Computed values

At the PBE+U level, MgCr2O4 (Cmcm) shows a spin moment at the Cr site of 2.41 μB. When MgCr2O4 (I41/amd) is measured, the ordered moment is 1.94 μB (for Cr, neutron diffraction).